GW (G0W0 from PBEsol) run on wurtzite MgTe (space group P63mc), +2.4% uniaxial strain along [0001], other dimensions held finished: calculated smallest direct gap = 3.339 eV [lab value: unstrained MgTe (β, wurtzite, P63mc): band gap = 3.49 eV (direct)]
LDA run on InAlN2 (space group P3m1), +3% uniaxial strain along [0001], other dimensions held finished: electron effective mass = 0.12 m_e
MS2 run on Sn2BiNbO6 (space group P4/mmm) finished: density of states within about 0.2 eV of the Fermi level = 0.232 states/eV per atom
CHGNet 0.3.0 (machine-learned potential) run on Nowotny–Juza lithium zinc nitride, ε_biax = +0.8% in the (110) plane finished: lowest optical phonon at the zone centre (negative if imaginary) = 251.9 cm⁻¹
HSE06@PBE run on Al₂AsSb (space group R3m), ε_biax = +0.8% in the (0001) plane finished: calculated smallest direct gap = 0.904 eV
r2SCAN+D3(BJ) run on In₃Ga₃S₂Se₄ (space group Cm), [100] axis strained by -3%, remaining dimensions unchanged finished: mean distance to the nearest neighbour = 2.467 Å, shortest distance from Se to its first shell of neighbours = 2.429 Å, longest distance from Se to its first shell of neighbours = 2.626 Å
PBE run on manganous sulfide (space group R3̄m) finished: volume = 16.9 Å³/atom [lab value: MnS (F-43m): volume = 21.95 Å³/atom (diffraction)]
PET-OMat-S (machine-learned potential) run on lanthanum iron aluminum oxide (La₂FeAlO₆) (space group P4/mmm) finished: shear modulus (Hill average) = 108.9 GPa, Young's modulus (Hill average) = 254.3 GPa, elastic constant C11 = 253.6 GPa, elastic constant C12 = 64.99 GPa, elastic constant C13 = 60.45 GPa, elastic constant C33 = 270.3 GPa
MACE-MPA-0 (machine-learned potential) run on HfZrTa2O8 (space group P-4m2) finished: lowest optical phonon at the zone centre (negative if imaginary) = -96.42 cm⁻¹
LDA run on indium gallium aluminum oxide (InGaAl₂O₆) (space group R3) finished: hole mass (harmonic mean over directions) = 1.719 m_e, shear modulus (Hill average) = 105.9 GPa, Young's modulus (Hill average) = 273.6 GPa, elastic constant C11 = 400.6 GPa, elastic constant C12 = 165.6 GPa
MACE-MPA-0 (machine-learned potential) run on BaMnSb2 (space group I4/mmm), +1.2% biaxial strain in the (001) plane (remark: not the ground state) finished: volume = 31.2 Å³/atom [lab value: unstrained BaMnSb2 (I4/mmm): volume = 31.22 Å³/atom (diffraction)]
PBE run on titanium molybdenum nitride (TiMoN₂) (space group P3̄m1), pressurized to 15 GPa finished: density of states within about 0.2 eV of the Fermi level = 0.264 states/eV per atom
PBEsol run on beta-cobalt metal, uniaxial strain ε = -1% along [110] finished: density of states within about 0.2 eV of the Fermi level = 1.138 states/eV per atom, mean Fermi velocity = 3.738 10⁵ m/s, spin polarisation near the Fermi level = -73.67 %, largest spin moment on one atom = 1.609 μB, energy relative to the unstrained cell = 1.203 meV/atom, uniaxial stress, positive in tension = -3.532 GPa [lab value: Co (cubic close-packed (fcc), nanocrystalline, Fm-3m): ordered moment = 1.8 μB (film, 21.6 nm, for Co, 300 K, SQUID magnetometry)]
HSE06@PBE run on InB5N6 (space group P-62m) finished: calculated smallest direct gap = 3.623 eV
PBEsol run on CuMn2AsSe4 (space group Cm), +2% biaxial strain in the (001) plane, other dimensions held finished: mean distance to the nearest neighbour = 2.425 Å, shortest distance from Mn to its first shell of neighbours = 2.426 Å, longest distance from Mn to its first shell of neighbours = 2.551 Å
PBEsol run on breithauptite (NiSb) (space group P63/mmc), +1.5% biaxial strain in the (0001) plane finished: calculated band gap = 0.00 eV
PBE0 run on scandium gallium oxide (ScGaO₃) (space group Pm3̄m) finished: calculated smallest direct gap = 4.312 eV
r2SCAN0 run on PbSi₄C₅ (space group I4̄m2) finished: calculated smallest direct gap = 2.592 eV
GLLB-SC run on Se₅S (space group P1), uniaxial strain ε = -2% along [001] (remark: doubtful) finished: hole mass (harmonic mean over directions) = 0.426 m_e
PBE run on potassium scandium tin oxide (KScSn₂O₆) (space group Pmm2), ε_biax = -1.5% in the (010) plane finished: volume = 13.8 Å³/atom
PBE run on GaSe, sheet, -1.2% biaxial strain in its plane finished: ionization potential = 5.88 eV
PBEsol run on MoFeCuIn intermetallic (space group P4mm) finished: volume = 14.6 Å³/atom
AM05 run on Ba3Sn2O7 (space group I4/mmm) finished: formation energy = -2.33 eV/atom
PBE run on ScRuZn₂ intermetallic (space group Fm3̄m) finished: volume = 15.5 Å³/atom